formula	symmetry	case	method	remark	result	experimental value
hexagonal Sc3In	P63/mmc	-	r²SCAN	-	V/N 23 A^3/atom	volume 23.13 Å³/atom (diffraction)
K2NaTa3O9	P-3m1	-	MACE-MPA-0+D3(BJ) (machine-learned potential)	-	elastic constant C44 136.2 GPa; Poisson's ratio (Voigt–Reuss–Hill average) 0.249; vL (polycrystal) 6.980 km s⁻¹; transverse elastic wave velocity in the polycrystal 4.035 km s⁻¹; θD^el 570.9 K	-
Sc₄In₂N	I4/mmm	-	r²SCAN	-	ΔEf -0.9 eV per atom	-
NbZr₃C₂N₂	Cmmm	-	PBEsol+DMFT	-	largest paramagnetic-state d-shell local moment at long times 0.094 Bohr magnetons; maximum instantaneous local moment of a d shell 1.643 Bohr magnetons; effective mass enhancement 1.034	-
TiTaNbAl₅	P4/mmm	-	PET-OMat-S (machine-learned potential)	-	bulk modulus B0 124 GPa	-
SrCa₂Cu	P4mm	-	PBEsol	-	calculated Eg 0.0 eV	-
ordered Mg₂PtIn₀.₅Al₀.₅	P6̄m2	-	r²SCAN+SOC	-	calculated Eg 0.0 eV	-
ZnInGaSnN4	Pm	-	PBEsol	-	V/N 13 A^3/atom	-
NbW2RuC4	Cmm2	-	PBEsol	-	ΔEf -0.1 eV per atom	-
CoNi₃Mn₂	P3m1	-	HSEsol	doubtful: the cell isn't fully relaxed	DOS within ~0.2 eV of EF 0.361 states/eV per atom; spin polarization around the Fermi energy -39.30 %; largest atomic spin magnetic moment 3.989 Bohr magnetons	-
Zn2CdHgS3Se	Pm	+1.2% biaxial strain in the (001) plane	Stillinger-Weber (force field)	-	wavenumber of the lowest-lying optical phonon at the Brillouin zone centre (negative if imaginary) 65.71 cm⁻¹	-
Ba₂Au	P3̄m1	-	optB86b-vdW	-	wavenumber of the lowest-lying optical phonon at the Brillouin zone centre (negative if imaginary) 61.44 cm⁻¹	-